DFT results

As measured, KZnAs (P63/mmc) has a volume of 26.43 Å³/atom (diffraction).
Q: What does r2SCAN+rVV10 give for KZnAs in P63/mmc?
A: The cell volume per atom is 25.7 Å^3/atom.

When RbLuO2 (R-3m) is measured, the volume is 15.98 Å³/atom (diffraction).
Q: What does HSE06 give for RbLuO2 in R-3m?
A: The cell volume per atom is 16.4 Å^3/atom.

Q: What does r2SCAN+rVV10 give for Ba2BiI in R-3m?
A: The cell volume per atom is 46.1 Å^3/atom.

Task: estimate the PBEsol result for Au2TiAl in Fm-3m.
Answer: cell volume per atom 16.2 Å^3/atom

In experiments on NaSbS2 (P-1), the volume is 23.95 Å³/atom (diffraction).
Q: What does r2SCAN+rVV10 give for NaSbS2 in R-3m?
A: The cell volume per atom is 22.5 Å^3/atom.

Task: estimate the r²SCAN result for YPd2Al in Fm-3m.
Answer: cell volume per atom 17.9 Å^3/atom

Q: What does r²SCAN give for Zr2PdH2 in I4/mmm?
A: The cell volume per atom is 12.9 Å^3/atom.

Task: estimate the r2SCAN+rVV10 result for K2NiF6 in Fm-3m.
Answer: cell volume per atom 13.9 Å^3/atom